With PBEsol0, we obtain for alpha-Mg₃Sb₂ a theoretical smallest direct gap of 2.357 eV. With GGA-PBE, we obtain for wurtzite GaN (space group P6₃mc) a theoretical smallest direct gap of 1.712 eV. In the lab, it shows a band gap of 3.39 eV (300 K). With GW (G0W0@PBE), we obtain for WZ AlAs (cell parameters taken from GaAs) a theoretical smallest direct gap of 2.619 eV. Measurements on unstrained AlAs (F-43m) find a smallest direct gap of 3.02 eV (at room temperature). Calculations on Na₆PbO₅ (space group I4mm) with PBE0@PBE yield a theoretical smallest direct gap of 3.203 eV.